Relaxed structures from a DFT study of In on Si's site in ZrSiO4 (I41/amd)

They can include metastable forms and reference structures, such as a clean host or a free molecule. Learned potentials proposed many of the starting structures, and made any amorphous part.

A periodic cell (InO64Si15Zr16, net moment 1 μB), relaxed in DD-RSH-CAM with forces of up to 0.32 eV/Å left:
96
Lattice="6.6226 -6.6226 5.988 6.6226 6.6226 5.988 -6.6226 -6.6226 5.988" pbc="T T T"
O -1.2 -1.633 2.658
O 1.202 -1.635 2.661
Si 0 -1.647 3.744
Zr 3.325 1.636 3.843
O 3.326 -2.877 4.178
O 3.329 -0.467 4.169
O -0.001 -2.879 4.8
O -0.002 -0.49 4.871
Zr 0.001 -4.959 5.249
Si 3.312 -1.666 5.245
O -4.551 -5.016 5.672
O -2.122 -4.964 5.679
O 2.118 -4.965 5.68
O 4.54 -5.027 5.658
O 4.562 1.647 5.7
O 2.141 1.635 5.817
O 2.111 -1.675 6.327
O 4.524 -1.614 6.301
Zr 6.62 -1.574 6.599
Si 3.338 -4.983 6.749
O 6.583 -3.562 6.707
Zr -0.001 -1.676 6.732
Zr 6.622 4.862 6.701
Si -3.338 -4.984 6.753
Si 3.375 1.646 6.811
O 6.627 -6.211 7.022
O -0.001 -6.158 7.125
O 0 -3.758 7.143
O 6.627 0.453 7.175
O 6.623 2.853 7.178
O -3.347 -6.193 7.817
O 3.348 -6.19 7.818
O -3.391 -3.77 7.817
O 3.39 -3.768 7.811
O 3.391 0.434 7.876
O 3.392 2.866 7.866
Zr -3.317 -8.271 8.236
Zr 3.32 -8.269 8.237
Si 0.002 -4.964 8.222
Zr 3.319 -1.677 8.241
In 6.649 -4.536 8.329
Si 6.622 1.645 8.256
O -1.215 -8.184 8.571
O 1.217 -8.18 8.569
O 7.822 -1.755 8.642
O -1.213 -1.684 8.641
O 1.211 -1.681 8.639
O 5.412 -1.727 8.652
O -1.202 -4.963 9.295
O 1.207 -4.962 9.294
O 5.422 1.65 9.337
O 7.824 1.653 9.335
Si 0.002 -8.194 9.618
O 5.29 -5.038 9.624
O 7.972 -5.049 9.642
Si 0 -1.661 9.707
Si 6.62 -1.661 9.72
Zr 3.313 -4.984 9.818
Zr 3.33 1.643 9.758
Zr 9.912 1.642 9.754
O 3.296 -9.499 10.166
O 3.295 -7.089 10.159
O 3.272 -2.874 10.163
O 9.976 -2.876 10.166
O 3.306 -0.459 10.161
O 9.928 -0.464 10.154
O 0.007 -9.443 10.579
O 0.001 -7.025 10.749
O 0 -2.877 10.793
O 6.62 -2.873 10.794
O -0.001 -0.456 10.761
O 6.63 -0.446 10.783
Zr -0.006 -11.516 11.084
Si 3.31 -8.289 11.234
Zr 0.006 -4.955 11.2
Si 3.294 -1.666 11.229
Si 9.95 -1.666 11.229
Zr 6.624 -5.017 11.325
O 2.067 -4.974 11.684
O 4.487 -4.99 11.795
O 4.509 -8.299 12.317
O 2.095 -8.245 12.289
O 2.081 -1.661 12.303
O 4.504 -1.673 12.291
O 8.742 -1.676 12.293
O 11.164 -1.656 12.301
Zr 6.623 -1.643 12.676
Si 3.254 -4.978 12.792
O 6.621 -6.195 13.174
O 6.624 -3.741 13.155
O 3.239 -3.759 13.85
O 3.234 -6.19 13.857
Zr 3.306 -8.301 14.228
Si 6.624 -4.959 14.205
O 5.401 -4.963 15.26
O 7.844 -4.964 15.261
